Simulation summary

Q: What does r²SCAN give for PtCu3 [Pm-3m]?
A: The lattice constant a is 3.688 Å, the density is 12.77 g/cm³, the mean distance to the nearest neighbour is 2.608 Å and the shortest distance from Pt to another atom is 2.608 Å.
As measured, PtCu3 (Pm-3m) has a = 3.717 Å (cubic).

Q: What does GGA-PBEsol give for Pd$_{3}$PtAg$_{4}$ [C222, no. 21]?
A: The bulk modulus is 166 GPa.

Q: What does LDA give for MgTa$_{2}$Zr [P4mm, no. 99]?
A: The formation energy is 0.19 eV/atom.

Task: estimate the r²SCAN result for Li3CeBi2 [P-3m1] (remark: without LO-TO splitting).
Answer: highest zone-center phonon frequency 352 cm-1

Task: estimate the optB86b-vdW result for RbMgSbI$_{6}$ [P312, no. 149] (at 6 GPa).
Answer: theoretical smallest direct gap 2.207 eV

Task: estimate the HSE result for LiAgCl2 [I-42d].
Answer: theoretical smallest direct gap 4.120 eV

Task: estimate the HSE result for Ga2ZnGeN4 [I-4].
Answer: lowest optical phonon at the zone centre (negative if imaginary) 184.9 cm⁻¹

Task: estimate the LDA result for Rb2ZnGeSe4 [I-42m] (-2% biaxial strain in the (100) plane).
Answer: energy relative to the unstrained cell 4.970 meV/atom and mean in-plane stress, positive in tension -1.539 GPa

Task: estimate the PET-OMat-S (machine-learned potential) result for Rh$_{4}$IrAl$_{5}$ [P4/mmm, no. 123].
Answer: shear modulus (Hill average) 95.48 GPa, Young's modulus (Hill average) 246.5 GPa, elastic constant C11 300.6 GPa, elastic constant C12 144.7 GPa, elastic constant C13 146.1 GPa and elastic constant C33 294.2 GPa

Task: estimate the TM result for β-WB [Cmcm] (+1% uniaxial strain along [001]).
Answer: theoretical band gap 0.00 eV
Experiment gives unstrained WB (Cmcm) a band gap of 0 eV (a metal, no gap).

Q: What does rev-vdW-DF2 give for MgIrRhAl [F$\bar{4}$3m, no. 216]?
A: The elastic constant C44 is 106.9 GPa, the Poisson's ratio (Hill average) is 0.264, the longitudinal speed of sound in a polycrystal is 5.551 km/s, the transverse speed of sound in a polycrystal is 3.145 km/s and the elastic Debye temperature is 432.1 K.

Task: estimate the r²SCAN result for ordered Rb$_{2}$Se$_{0.5}$Te$_{0.5}$ [R$\bar{3}$m, no. 166] (-3.6% biaxial strain in the (11-20) plane, other dimensions held).
Answer: energy relative to the unstrained cell 13.12 meV/atom and mean in-plane stress, positive in tension -1.320 GPa